Computed values

Nb$_2$TiB$_6$ [R$\bar{3}$m] was studied in HISS+SOC, where its V/N equals 8.8 Å³/atom. AuCaSr$_2$ [P4mm] was studied in GGA-PBEsol, where its V/N equals 35.5 Å³/atom. Ga2AlB2P5 [Cm] was studied in r²SCAN, where its V/N equals 16.6 Å³/atom. HgK$_2$BrCl$_3$ [Cm] was studied in r²SCAN, where its V/N equals 30.2 Å³/atom. Within PET-OMAD-S (machine-learned potential), Zr3Ti3Sn2Si [P-62m] is found to have a V/N of 19.3 Å³/atom. RhNaRb$_2$I$_6$ [P$\bar{3}$m1] was studied in GGA-PBEsol, where its V/N equals 40.6 Å³/atom. C15 TaCo2 [Fd-3m] was studied in HSE (remark: doubtful), where its V/N equals 13.5 Å³/atom. When TaCo2 (Fd-3m) is measured, the volume is 12.59 Å³/atom (diffraction). TlCa$_2$IO$_6$ [R3] was studied in AM05, where its V/N equals 15.8 Å³/atom. Within MACE-MPA-0 (machine-learned potential), HgCdZnSe$_2$Te [Cm] is found to have a V/N of 30.1 Å³/atom. Ca2Pd3As [R-3m] was studied in GGA-PBEsol, where its V/N equals 18.3 Å³/atom. Within r²SCAN, AgLi$_3$Br$_4$ [I$\bar{4}$2m] is found to have a V/N of 26.2 Å³/atom. AlGa$_3$NAs$_3$ [Pm] (+1% biaxial strain in the (001) plane) was studied in B3LYP, where its V/N equals 20.3 Å³/atom. Within LDA, Y$_3$SbSe$_2$ [Immm] is found to have a V/N of 24.4 Å³/atom. Sn$_3$CuBa [I4mm] was studied in SOGGA11, where its V/N equals 28.5 Å³/atom. Y2La4Pd3Pt3 [I4/mmm] was studied in PET-MAD-S 1.6 (machine-learned potential), where its V/N equals 23.0 Å³/atom. Within LDA, ordered Sn$_{0.25}$Si$_{0.75}$ [P$\bar{4}$m2] is found to have a V/N of 22.7 Å³/atom.